crystal, symmetry, method, incompressibility [GPa], experimental value
NbNi4P2, P42/mnm, r²SCAN, 230, -
HgCu4Sc, "F-43m, no. 216", GGA-PBEsol, 136, -
SnCu2BaS4, "P3121, no. 152", r²SCAN, 59, -
PbGeO3, R-3, r²SCAN, 41, "PbGeO3 (Pm-3m): bulk modulus 196 GPa (powder, Birch-Murnaghan fit to diamond-anvil-cell P-V data)"
PdTa2, "Fmmm, no. 69", r²SCAN, 213, -
Ni2Ta3Si, "Fd-3m, no. 227", r²SCAN, 220, -
Y3PrS6, "P21/m, no. 11", r2SCAN+rVV10, 78, -
In3Pd4Ca2, "C2/m, no. 12", r²SCAN, 56, -